Task: estimate the rMS-RPBEl result for LiZrRhPb (F-43m, No. 216) (remark: doubtful: it includes the strain energy of another functional's geometry).
Answer: E_f -0.58 eV atom⁻¹

Task: estimate the r2SCAN-L result for a neutral Au antisite on the Sc site (Au_Sc) in ScRhAu2 (P4/mmm, No. 123) (supercell size: 32 atoms).
Answer: density of states within about 0.4 eV of the Fermi energy 0.283 states/eV per atom

Task: estimate the r2SCAN+SOC result for a neutral Cd vacancy (site 4 of 4) in Cd7ZnS8 (Imm2) (32-atom cell, from the pure elements) (remark: doubtful: it includes the strain energy of another functional's geometry).
Answer: defect formation energy 3.30 eV

Q: What does r2SCAN give for molybdenum diarsenide (C2/m, No. 12)?
A: The unit-cell parameter a is 9.071 Å, the b-axis lattice constant is 3.325 Å, the lattice parameter c is 7.741 Å, the crystallographic density D_x is 8.023 g/cm3, the average nearest-neighbor distance is 2.544 Å and the conventional-cell β is 119.4 deg.
When MoAs2 (C2/m) is measured, a = 9.064, b = 3.295, c = 7.715 Å (on the paper's own axes).

Q: What does r2SCAN give for CsCl-type TiRu?
A: The E_f is -0.85 eV atom⁻¹.
Experimentally, it has a formation enthalpy of -154 kJ/mol (by calorimetry).

Task: estimate the r2SCAN result for a (001) slab of Rh2Ni3 (Immm, No. 71) (12.8-Å-thick slab).
Answer: average nearest-neighbor distance 2.511 Å, separation of the film's two opposite outermost atomic planes 11.41 Å and minimum interatomic distance 2.491 Å

Q: What does PBEsol give for a (010) slab of Hf2TiIrO8 (~10 Å slab cut parallel to the {110} planes of the tetragonal parent structure)?
A: The computed band gap E_g is 0.00 eV.

Task: estimate the HSEsol result for a two-dimensional structure of ordered WSe0.5Te1.5 (Cm, No. 8) (N = 2 layers) (remark: doubtful).
Answer: E_vac − E_CBM 3.45 eV

Task: estimate the PET-OMat-S (machine-learned potential) result for a (001) slab of VCoAs (Pnma, No. 62) (3.4-Å-thick slab).
Answer: γ_surf 1.60 J m-2

Task: estimate the r2SCAN result for a (100) slab of YTi2Co2 (I4/mmm, No. 139) (8.2-Å-thick slab).
Answer: density of states within about 0.2 eV of the Fermi energy 1.105 states/eV per atom

Q: What does PBEsol give for Ti4Ru6Bi2SbAs (Cm)?
A: The energy of mixing ΔE_mix (reference states: Ti2Ru3BiSb and Ti2Ru3BiAs, both in space group R3m) is 3.763 meV atom⁻¹.

Task: estimate the LDA result for a two-dimensional structure of Li2ReBr6 (P-31m, No. 162) (N = 2 layers) (remark: not the ground state).
Answer: largest on-site spin moment 2.256 Bohr magnetons

Task: estimate the optPBE-vdW result for a (11-20) slab of NbRuCo (approximately 8 Å thick, with Al on the outermost Co sites).
Answer: density of states within about 0.2 eV of the Fermi energy 0.732 states/eV per atom

Task: estimate the PBEsol result for BaScTe3 (C2/m, No. 12).
Answer: reciprocal of the direction-averaged inverse hole effective mass 0.957 m_0, G_Hill 12.86 GPa, Young's modulus (Voigt–Reuss–Hill average) 33.49 GPa, polycrystalline Poisson's ratio ν (Hill average) 0.302 and longitudinal sound velocity v_l (polycrystalline) 2.914 km/s

Task: estimate the r2SCAN result for Nb4AlGeC2 (P-6m2, No. 187).
Answer: density of states within about 0.4 eV of the Fermi energy 0.399 states/eV per atom

Task: estimate the SOGGA11 result for a neutral Ir vacancy (V_Ir) in Sr2Ir2O7 (Fd-3m, No. 227) (44 atoms per supercell, pure elements as reference) (remark: doubtful: it includes the strain energy of another functional's geometry).
Answer: defect formation energy 3.73 eV

Task: estimate the PBEsol result for Br substituting for O (site 1 of 4) in Sr4Ti3O10 (I4/mmm) (10% Br).
Answer: total magnetic moment per cell 1 Bohr magnetons and largest on-site spin moment 0.573 Bohr magnetons

Task: estimate the rMS-RPBEl result for Sn on the Fe site (Sn_Fe) in barium iron tantalate (Fm-3m, No. 225) (substituted fraction x = 1/4) (remark: not the ground state; doubtful: the cells may be in different spin or electronic states, so their differences needn't come from the stated change).
Answer: total magnetic moment per cell 14 Bohr magnetons and largest on-site spin moment 3.987 Bohr magnetons

Q: What does WC give for RbSeS2 (P1, No. 1) (remark: doubtful: it includes the strain energy of another functional's geometry)?
A: The E_f is -0.51 eV atom⁻¹.

Q: What does r2SCAN give for a neutral Mn vacancy (V_Mn) in BaYMn4P4 (P4/mmm, No. 123) (40 atoms per supercell, pure elements as reference) (remark: doubtful: the cells may be in different spin or electronic states, so their differences needn't come from the stated change)?
A: The defect formation energy is 0.79 eV.

Q: What does r2SCAN give for a (110) slab of Ga2GeSe (I-42d, No. 122) (10.1-Å-thick slab)?
A: The VBM depth below vacuum is 5.04 eV.

Q: What does r2SCAN give for Zn on the Al site (Zn_Al) in Sc4InAl2N7 (R-3m, No. 166) (25% Zn doping) (remark: doubtful: the result may have an error that comes from the set-up or the analysis)?
A: The average distance from the dopant site to its 6 nearest neighbors is 2.341 Å.

Q: What does HSE06 give for a (110) slab of Ge2SbTe4 (C2/m, No. 12) (7.8-Å-thick slab)?
A: The work function φ is 4.89 eV.

Q: What does r2SCAN give for a neutral Cd vacancy (V_Cd) (next to 4 Se) in Cd3SSe2 (P63mc, No. 186) (supercell size: 48 atoms)?
A: The computed largest energy gap near the Fermi level is 1.167 eV and the computed E_gap (HOMO-LUMO) is 0.000 eV.

Task: estimate the HSE06 result for NbPtCu4 (F-43m, No. 216) (remark: doubtful: the average over energy may be far from the value at the Fermi level itself, and can even change the other way).
Answer: density of states within about 0.4 eV of the Fermi energy 0.361 states/eV per atom

Q: What does HSE06 give for a (100) slab of ordered Ga0.6Al0.4P (Imm2, No. 44) (3.9-Å-thick slab)?
A: The VBM depth below vacuum is 6.30 eV.

Task: estimate the PBEsol+D3 result for BaSb2O4 (C2/m).
Answer: average electron effective mass 2.51 m_0

Task: estimate the PBEsol+DMFT result for Fe4AsPO11 (P1, No. 1) (remark: not the ground state).
Answer: largest long-lived d-shell local moment in the paramagnetic state 4.735 Bohr magnetons and maximum instantaneous local moment of a d shell 4.759 Bohr magnetons

Q: What does PBEsol give for the (100) surface of YTi2Rh2 (I4/mmm) (6.3 Å film)?
A: The γ_surf is 1.86 J m-2.

Task: estimate the HSE06 result for Ag on the Pd site (Ag_Pd) in PdCu7 (Fm-3m, No. 225) (substituted fraction x = 1/4).
Answer: density of states within about 0.4 eV of the Fermi energy 0.201 states/eV per atom

Task: estimate the PET-OMat-S (machine-learned potential) result for Sn4RuP4 (P1, No. 1).
Answer: E_f -0.15 eV atom⁻¹

Task: estimate the MACE-MPA-0 (machine-learned potential) result for VPt3Zn2 (P4/mmm, No. 123).
Answer: lowest zone-center optical phonon frequency (negative if imaginary) 56.93 cm-1